Calculated properties

ZrTa2SiC4 [P3m1, trigonal] was studied in LAK, where its density of states within about 0.2 eV of the Fermi level equals 0.561 states/eV per atom.
ScMn3Au12 [P4/mmm, tetragonal] was studied in MACE-MPA-0 (machine-learned potential) (remark: not the ground state), where its shear modulus (Hill average) equals 24.69 GPa, its Young's modulus (Hill average) equals 69.21 GPa, its elastic constant C11 equals 138.8 GPa, its elastic constant C12 equals 103.0 GPa, its elastic constant C13 equals 107.7 GPa and its elastic constant C33 equals 140.7 GPa.
Within PBEsol, Zr2FeAl3 [R-3m, rhombohedral] (spins up-up-down-down) is found to have a mean distance to the nearest neighbour of 2.701 Å.
C8H6O4S2W [P-1, triclinic] (at 3 GPa) was studied in r²SCAN+rVV10, where its hole mass (harmonic mean over directions) equals 3.325 m_e.
C4H6Se [C2/c, monoclinic] was studied in HSE06+D3(BJ), where its formation energy equals 0.08 eV per atom.
Within r2SCAN, Mn4GaPb3 [R3, rhombohedral] is found to have a volume of 20.8 Å³ per atom.
Within HSE06, Li3N [Pm-3m, cubic] is found to have a computed smallest direct gap of 2.651 eV.
CdZn3Se3Te [Ima2, orthorhombic] was studied in Stillinger-Weber (force field), where its transverse speed of sound in a polycrystal equals 2.360 km/s and its elastic Debye temperature equals 267.0 K.
Within PET-OMAD-S (machine-learned potential), HfB12 [Fm-3m, cubic] is found to have a volume of 7.6 Å³ per atom.
VRhCoPt [Pmmm] was studied in MACE-MPA-0 (machine-learned potential), where its bulk modulus equals 249 GPa.
SrMg2Pd [Cmcm, orthorhombic] was studied in MS-B86bl, where its density of states within about 0.2 eV of the Fermi level equals 0.595 states/eV per atom.
Within vdW-DF-C09, CsH [Pm-3m, cubic] (+3% biaxial strain in the (111) plane) is found to have a hole mass (harmonic mean over directions) of 0.445 m_e, an energy relative to the unstrained cell of 4.196 meV/atom and a mean in-plane stress, positive in tension of 0.824 GPa.
Lu2TaNbN4O2 [Pm] was studied in HSE06, where its formation energy equals -1.95 eV per atom.
Within OFR2, Hf2Ni3CuAl2 [P3m1, trigonal] (at 3 GPa) is found to have a computed band gap of 0.00 eV.
Within CHGNet 0.3.0+D3(BJ) (machine-learned potential), C4H11NO2 [P21/c, monoclinic] (at 4.5 GPa) is found to have a lowest optical phonon at the zone centre (negative if imaginary) of 44.29 cm⁻¹.
MnPtCoAl [F-43m] was studied in OFR2, where its volume equals 13.0 Å³ per atom.
Within PBEsol, Pb2FeSbO6 [Fm-3m] (remark: not the ground state) is found to have a largest spin moment on one atom of 3.955 μB.
Within PBEsol, AuCu5Sn6 [C2/m, monoclinic] (+4.5% shear strain between [001] and [010]) is found to have a mean distance to the nearest neighbour of 2.579 Å, a shortest distance from Cu to its first shell of neighbours of 2.483 Å and a longest distance from Cu to its first shell of neighbours of 2.812 Å.
Hg2Zn5S4Se3 [R3m, rhombohedral] was studied in PBEsol, where its formation energy equals -0.54 eV per atom.
Within PBEsol, ScTiHfN [P-3m1] is found to have an elastic constant C33 of 228.8 GPa, an elastic constant C44 of 38.19 GPa, a Poisson's ratio (Hill average) of 0.294, a longitudinal speed of sound in a polycrystal of 5.226 km/s, a transverse speed of sound in a polycrystal of 2.820 km/s and an elastic Debye temperature of 375.1 K.
TiFeN [P4/nmm] was studied in PBEsol, where its transverse speed of sound in a polycrystal equals 4.728 km/s and its elastic Debye temperature equals 722.8 K.
Within r2SCAN, Ga3BP4 [P-4m2, tetragonal] (Pmm2 order) is found to have a lattice constant a of 3.667 Å, a lattice constant c of 10.66 Å, a density of 3.984 g/cm³ and a mean distance to the nearest neighbour of 2.242 Å.
Ga4B3N7 [R3m, rhombohedral] was studied in PBEsol, where its elastic Debye temperature equals 711.2 K.
Ba4SiGe3 [Cm, monoclinic] was studied in r²SCAN+D3(BJ)+SOC (remark: doubtful: it includes the strain energy of another functional's geometry), where its formation energy equals -0.69 eV per atom.
KBrCl6 [C2/m, monoclinic] (+4.5% shear strain between [100] and [010]) was studied in PBEsol (remark: doubtful: it relaxed to a cell whose proportions differ from the given one's by over 8%), where its energy relative to the unstrained cell equals 0.624 meV/atom and its shear stress equals 0.147 GPa.
Within PET-OMat-S (machine-learned potential), TaPt [Pm-3m, cubic] is found to have a formation energy of -0.31 eV per atom.
Fe2Pd3Pt2Ni [Amm2, orthorhombic] (-3% uniaxial strain along [010]) was studied in SOGGA, where its computed band gap equals 0.00 eV.
Within HSE06, Zn7S3Te4 [R3m] is found to have a computed band gap of 1.27 eV.
Y3AuZn2Al3 [P-62m, hexagonal] was studied in MS-B86bl, where its density of states within about 0.2 eV of the Fermi level equals 0.457 states/eV per atom.
Ba3Ga4Ge2 [C2/m, monoclinic] was studied in WC, where its density of states within about 0.2 eV of the Fermi level equals 0.423 states/eV per atom.
LiBi4Ta3O14 [C2/c, monoclinic] was studied in PBEsol, where its static dielectric constant equals 72.9. In the lab, it shows a static permittivity of 65.1 (polycrystal, 97.6% dense, microwave TE01δ dielectric resonator).
MgMnF6 [P312, trigonal] was studied in MACE-MPA-0 (machine-learned potential), where its shear modulus (Hill average) equals 36.49 GPa, its Young's modulus (Hill average) equals 89.07 GPa, its elastic constant C11 equals 87.13 GPa, its elastic constant C12 equals 30.09 GPa, its elastic constant C13 equals 32.72 GPa and its elastic constant C33 equals 117.6 GPa.